Formula & Space group & System & Theory & Remark & Result & measured \\
\hline
Fe3In4 & C2/m & - & PET-OMat-S (machine-learned potential) & - & shear modulus (Hill average) 25.31 GPa; Young's modulus (Hill average) 65.59 GPa; highest zone-centre vibration of the computed cell 242.7 cm⁻¹; Poisson's ratio (Hill average) 0.296; longitudinal speed of sound in a polycrystal 3.386 km/s; transverse speed of sound in a polycrystal 1.823 km/s & - \\
monoclinic Au3Ni4 & C2/m & spins alternating (010) planes & TM & - & density of states within about 0.4 eV of the Fermi level 1.589 states/eV per atom; largest spin moment on one atom 0.313 μB & - \\
tetragonal ZnSnBi2 & I-42d & - & PET-OMAD-S (machine-learned potential) & - & shear modulus (Hill average) 14.25 GPa; Young's modulus (Hill average) 38.12 GPa; elastic constant C11 49.87 GPa; elastic constant C12 32.98 GPa; elastic constant C13 33.69 GPa; elastic constant C33 52.87 GPa & - \\
cubic ordered PbTe0.75Se0.25 & Pm-3m & - & rMS-RPBEl & - & volume 33.5 Å³ per atom & - \\
orthorhombic La2Mn4RhB4 & Fmmm & - & PBEsol & - & magnetic moment 0.53 μB per atom & - \\
tetragonal Ni3Sb & I4/mmm & - & PBEsol & - & elastic constant C13 169.9 GPa; elastic constant C33 241.8 GPa; elastic constant C44 74.47 GPa; Poisson's ratio (Hill average) 0.360; longitudinal speed of sound in a polycrystal 5.242 km/s; transverse speed of sound in a polycrystal 2.451 km/s & - \\
orthorhombic MgZn5S6 & C222 & -2% uniaxial strain along [001] & r2SCAN & - & lattice constant a 5.473 Å; lattice constant b 16.43 Å; lattice constant c 5.320 Å; density 3.773 g/cm³; mean distance to the nearest neighbour 2.341 Å; shortest distance from Mg to its first shell of neighbours 2.418 Å & - \\
monoclinic C4H8N2O4 & C2/m & +2.4% shear strain between [100] and [010] & HSE06+D3 & doubtful & electron effective mass 1.71 electron masses & - \\
tetragonal AuAg & P4/nmm & - & SCAN+rVV10 & - & density of states within about 0.2 eV of the Fermi level 0.266 states/eV per atom; energy relative to the P21/m structure 47.39 meV/atom & - \\
hexagonal Zn3S2Se & P63mc & at 8 GPa & SevenNet-l3i5 (machine-learned potential) & - & volume 19.4 Å³ per atom & - \\
orthorhombic TaMoRuRh5 & Pmm2 & on the lattice of TaMoRuCo5 & r2SCAN & - & mean distance to the nearest neighbour 2.545 Å; mean distance from the Rh site to its 12 nearest neighbours 2.568 Å & - \\
hexagonal FePdS2 & P-6m2 & -1% uniaxial strain along [0001] & LDA & - & magnetic moment 0.00 μB per atom & - \\
hexagonal zirconium ditelluride & P63mc & - & rVV10 & - & volume 31.9 Å³ per atom & - \\
orthorhombic CdZn3S3Se & Amm2 & - & r2SCAN & - & lattice constant a 3.919 Å; lattice constant b 7.932 Å; lattice constant c 11.19 Å; density 4.620 g/cm³; mean distance to the nearest neighbour 2.389 Å & - \\
monoclinic TaNb2Co2Al7 & Cm & +0.75% uniaxial strain along [010] & LDA & - & density of states within about 0.4 eV of the Fermi level 0.673 states/eV per atom & - \\
orthorhombic Ca4MgTe4S & Immm & - & r2SCAN & doubtful & electron effective mass 0.41 electron masses & - \\
rhombohedral Zr8SiC3 & R-3m & at 4 GPa & r2SCAN & - & lattice constant a 6.672 Å; lattice constant c 17.10 Å; density 6.001 g/cm³; mean distance to the nearest neighbour 2.310 Å; shortest distance from Zr to its first shell of neighbours 2.283 Å; longest distance from Zr to its first shell of neighbours 2.515 Å & - \\
rhombohedral Sc3Ag3VTe8 & R-3m & at 6 GPa & r2SCAN & - & density of states within about 0.4 eV of the Fermi level 0.325 states/eV per atom; spin polarisation near the Fermi level 45.79 %; largest spin moment on one atom 1.949 μB & - \\
tetragonal YNi5Al2 & I4/mmm & - & r2SCAN & - & formation energy -0.47 eV per atom & - \\
trigonal AlSiO3 & P-31m & +1.5% biaxial strain in the (0001) plane, other dimensions held & vdW-DF2 & - & electron effective mass 0.45 electron masses & - \\
hexagonal molybdenum(VI) oxide & P6/mmm & - & r²SCAN+rVV10 & - & formation energy -1.71 eV per atom & MoO3 (Pnma): formation enthalpy = -180 kcal/mol \\
trigonal Pd4CuIn5 & P3m1 & +2% biaxial strain in the (0001) plane & r2SCAN & - & volume 19.0 Å³ per atom & - \\
tetragonal Ti3Ni4 & I4/mmm & - & GAM & - & formation energy -0.25 eV per atom & - \\
Ti3VC3 & Cmcm & - & SOGGA & - & density of states within about 0.4 eV of the Fermi level 0.450 states/eV per atom & - \\
tetragonal Ti8NiCu3 & P4/mmm & - & r2SCAN & - & volume 15.0 Å³ per atom & - \\
trigonal MgAl2SnO6 & P-3m1 & - & r²SCAN+D3(BJ) & - & onset of strong absorption (10 per μm) 5.369 eV; reflectance at 589 nm 8.635 %; refractive index at 589 nm 1.827; extinction coefficient at 589 nm 0.083; refractive index at 193 nm 1.979; extinction coefficient at 193 nm 0.288 & - \\
Co5Al6 & Immm & -0.8% uniaxial strain along [100] & HSE12s & - & density of states within about 0.4 eV of the Fermi level 0.244 states/eV per atom; energy relative to the unstrained cell 0.817 meV/atom; uniaxial stress, positive in tension -2.774 GPa & - \\
rhombohedral CaLa2MnO6 & R-3 & - & WC & - & largest spin moment on one atom 2.692 μB & - \\
cubic ErTl3 & Pm-3m & - & MACE-MPA-0 (machine-learned potential) & - & volume 27.0 Å³ per atom & volume = 25.32 Å³/atom (diffraction) \\
hexagonal ScHfNi4Al2 & P-6m2 & - & PBEsol & - & density of states within about 0.2 eV of the Fermi level 0.733 states/eV per atom; shear modulus (Hill average) 57.90 GPa; Young's modulus (Hill average) 153.7 GPa; elastic constant C11 236.7 GPa; elastic constant C12 117.6 GPa; elastic constant C13 103.2 GPa & - \\
orthorhombic RbMgAuTe2 & Cmme & - & PBEsol & - & formation energy -0.69 eV per atom & - \\
orthorhombic HfZr2TiO8 & C222 & -3% biaxial strain in the (010) plane & GW (G0W0@r²SCAN) & - & calculated band gap 5.37 eV & - \\